{"formula": "Al₅Ni", "sg": "I4/mcm", "xc": "DFT-r2SCAN", "volumetric mass density [g/cm^3]": 3.46, "signed distance to the hull of all other phases (positive above) [meV per atom]": 26, "crystal binding energy relative to isolated atoms [eV per atom]": 4.02, "density of states at the Fermi energy [per eV per atom]": 0.23}
{"formula": "ErNiSi2", "sg": "Cmcm", "xc": "r2SCAN+rVV10", "charge-current spin polarization Pj (majority spin positive) [%]": 0.0, "root-mean-square Fermi speed ⟨v_F²⟩^(1/2) [10⁵ m/s]": 6.47, "minimum plasma frequency over all directions [eV]": 3.86, "ρ0λ [10⁻¹⁶ Ω m²]": 14.9, "(ρλ)_min (best transport axis) [10⁻¹⁶ Ω m²]": 12.9, "highest ρλ among the transport axes [10⁻¹⁶ Ω m²]": 21.1}
{"formula": "Pd₁₀CaSrH", "sg": "Cmmm", "xc": "r2SCAN+rVV10", "volumetric mass density [g/cm^3]": 9.03, "signed distance to the hull of all other phases (positive above) [meV per atom]": 44, "crystal binding energy relative to isolated atoms [eV per atom]": 4.25, "density of states at the Fermi energy [per eV per atom]": 0.86}
{"formula": "TiCaOF₄", "sg": "P2₁/c", "xc": "at 0 K, the Pockels tensor", "maximum clamped Pockels coefficient r^S [pm/V]": 0.00, "best-direction ratio of clamped n³r to the dielectric constant along the field [pm/V]": 0.00, "largest product of refractive index cubed and clamped Pockels coefficient [pm/V]": 0.00}
{"formula": "Li₄KSb₄", "sg": "Immm", "case": "wavelength: 633, thickness: 10", "xc": "PBEsol, from the optical spectrum", "Drude plasma frequency [eV]": 5.66}
{"formula": "ZnLa₂BaS₅", "sg": "I4/mcm", "xc": "DFT-r2SCAN", "average volume per atom [Å^3/atom]": 24.4, "experimental value": "volume 24.20 Å³/atom (diffraction)"}
{"formula": "K₂Sb₂B₂O₇", "sg": "P3̄m1", "case": "gap: HSE06, wavelength: 589, thickness: 500", "xc": "r2SCAN+rVV10 with independent particles and HSE06's gap, where absorption reaches 1 per μm", "remark": "by direct transitions alone, 0.48 eV above the indirect gap", "photon energy at which the absorption coefficient reaches 1 μm⁻¹ [eV]": 4.35}
{"formula": "InIrCaH₆", "sg": "F4̄3m", "xc": "DFT-r2SCAN", "formation energy per atom [eV per atom]": -0.30}
{"formula": "Na4TlSe", "sg": "Cmcm", "case": "no spin", "xc": "r2SCAN+rVV10", "formation energy per atom [eV per atom]": -0.66}
{"formula": "titanium tritelluride", "sg": "P2₁/m", "case": "nonmagnetic calculation", "xc": "r2SCAN+rVV10", "average volume per atom [Å^3/atom]": 27.2}
{"formula": "Sr2PbO2(SO4)", "sg": "Cmc21", "xc": "DFT-r2SCAN", "formation energy per atom [eV per atom]": -2.25}
{"formula": "InSr", "sg": "Pm3̄m", "xc": "DFT-r2SCAN", "formation energy per atom [eV per atom]": -0.54}
{"formula": "α-magnesium sulfate", "xc": "r2SCAN+rVV10", "volumetric mass density [g/cm^3]": 3.07, "signed distance to the hull of all other phases (positive above) [meV per atom]": -92, "crystal binding energy relative to isolated atoms [eV per atom]": 4.89, "experimental value": "density 2.93 g/cm³; MgSO4 (phase not stated): cohesive energy 4.668 eV per atom (from formation enthalpy)"}
{"formula": "Tc₂TiSi₆", "sg": "I4/mmm", "xc": "DFT-r2SCAN", "calculated band gap Eg [eV]": 0.00}
{"formula": "CuAlTeSe", "sg": "Pmm2", "xc": "DFT-HSE06", "formation energy per atom [eV per atom]": -0.63}
{"formula": "CaAlSiH", "sg": "P3m1", "xc": "DFT-r2SCAN", "high-frequency dielectric constant ε∞ (r2SCAN)": 12.10}